Simulation summary

Compound  Space group  Theory  Computed band gap [eV]  observed
HgZn36Mn2PtTe40  Pm  HSE06  0.00  -
strontium germanate  Pm-3m  HSE06  2.13  band gap = 2.8 eV (cubic perovskite)